DFT results

Calculations on orthorhombic W3RuO8 in No. 71 with SG4 yield a density of states within about 0.4 eV of the Fermi level of 0.414 states/eV per atom. With r2SCAN+D3(BJ)-ATM+SOC, we obtain for Bi2Te3-type In2Te3 in R-3m (+3% uniaxial strain along [11-20]) a theoretical band gap of 0.0 eV. Measurements on unstrained In2Te3 (α, F-43m) find a band gap of 1.2 eV (0 K). With N12-SX, we obtain for trigonal Ca2MgF6 in No. 162 (+1.5% uniaxial strain along [0001]) a theoretical band gap of 9.3 eV. With vdW-DF3-opt1, we obtain for hexagonal CuMgP in No. 189 a density of states within about 0.2 eV of the Fermi level of 0.035 states/eV per atom. Calculations on trigonal InAgAu2Cu in No. 156 with r2SCAN+rVV10 yield a formation energy of 0.0 eV per atom. With HSE06, we obtain for orthorhombic CdHgBeS3 in No. 44 a mean electron effective mass of 0.19 electron masses. With WC, we obtain for cubic InRhNbLi in No. 216 a formation energy of -0.4 eV per atom. Calculations on LaIBr2 in Cmc21 with SevenNet-l3i5+D3(BJ) (machine-learned potential) yield a formation energy of -2.1 eV per atom. Calculations on hexagonal Ti2Ge in No. 189 with r2SCAN+SOC yield a density of states within about 0.2 eV of the Fermi level of 0.562 states/eV per atom. With SevenNet-l3i5 (machine-learned potential), we obtain for monoclinic barium bismuth oxide in No. 12 (+2% biaxial strain in the (001) plane) a volume of 18 Å³ per atom. As measured, unstrained BaBiO3 (C2/m) has a volume of 16.35 Å³/atom (diffraction). Calculations on cubic Al8NiCu3 in No. 221 with PBEsol (remark: doubtful) yield a density of states within about 0.4 eV of the Fermi level of 0.286 states/eV per atom. With HISS, we obtain for orthorhombic ordered GeSe0.25Te0.75 in No. 65 a theoretical band gap of 0.3 eV. Calculations on trigonal SiGe4C in No. 156 (at 6 GPa) with GFN1-xTB (tight binding) (remark: without LO-TO splitting) yield a highest zone-center phonon frequency of 561 cm⁻¹. With PBEsol, we obtain for tetragonal Pb2NiRhCa in No. 119 a formation energy of -0.1 eV per atom. With HSE06, we obtain for monoclinic ordered AlSb0.6As0.4 in No. 8 a theoretical smallest direct gap of 2.034 eV. With RPA@r2SCAN, we obtain for Zr3MoRu2 in P4/mmm a formation energy of -0.4 eV per atom. With HSE12, we obtain for tetragonal MoHgSr2O6 in No. 87 a theoretical band gap of 3.3 eV. Calculations on tetragonal Cu6ZrSc in No. 123 with PBEsol yield a lowest optical phonon at the zone centre (negative if imaginary) of -58.33 cm⁻¹. Calculations on LaCuGa2 in R-3m with AM05 yield a formation energy of -0.5 eV per atom. With PBEsol, we obtain for tetragonal Ni2Ag4Ti2B in No. 139 (on the lattice of Ti2Rh4Ni2B) a density of states within about 0.2 eV of the Fermi level of 1.173 states/eV per atom, a spin polarisation near the Fermi level of 27.43 % and a largest spin moment on one atom of 0.807 μB. Calculations on ilmenite-type VCuO3 in No. 148 with PBEsol yield a bulk modulus of 175 GPa. With PBEsol, we obtain for cubic thallous chloroplatinate in No. 225 a lowest optical phonon at the zone centre (negative if imaginary) of 25.90 cm⁻¹. Calculations on Ba2CrNbO6 in Fm-3m with HSE06 (remark: not the ground state) yield a formation energy of -2.9 eV per atom. Calculations on tetragonal Al3AuPd2 in No. 123 with r2SCAN+rVV10 yield a density of states within about 0.2 eV of the Fermi level of 0.246 states/eV per atom. Calculations on tetragonal niobium monoarsenide in No. 109 with rev-vdW-DF2 yield a lowest optical phonon at the zone centre (negative if imaginary) of 145.0 cm⁻¹. With PBEsol, we obtain for trigonal Rb3ClBr2 in No. 164 (at 0.5 GPa) a static dielectric constant of 5. With PBEsol, we obtain for rhombohedral ordered Sc0.5In0.5N in No. 166 (+2.4% biaxial strain in the (0001) plane) a volume of 12 Å³ per atom. Calculations on tetragonal AlNaS2 in No. 122 (on the lattice of AgAlS2) with DD-PBE0 yield a theoretical band gap of 5.8 eV. With PET-MAD-S 1.6+D3(BJ) (machine-learned potential), we obtain for rhombohedral SrRaBr4 in No. 166 (+1% biaxial strain in the (0001) plane) an energy relative to the unstrained cell of 0.548 meV/atom and a mean in-plane stress, positive in tension of 0.259 GPa. With r2SCAN, we obtain for Ti2Cr in Cmcm (+2.4% uniaxial strain along [010]) a lowest optical phonon at the zone centre (negative if imaginary) of 113.8 cm⁻¹. With HSE06, we obtain for tetragonal ordered Mg0.5Zn0.5O in No. 141 a theoretical band gap of 3.7 eV. As measured, Mg0.5Zn0.5O (alloy) has a band gap of 4.5 eV (film, metastable solid solution). Calculations on rhombohedral Ta2BaAs2O11 in No. 166 with PBEsol yield a lowest optical phonon at the zone centre (negative if imaginary) of -72.16 cm⁻¹, a mean electronic relative permittivity of 3.953, a long-wavelength refractive index (mean over directions) of 1.988 and a birefringence (extraordinary less ordinary index) of -0.104.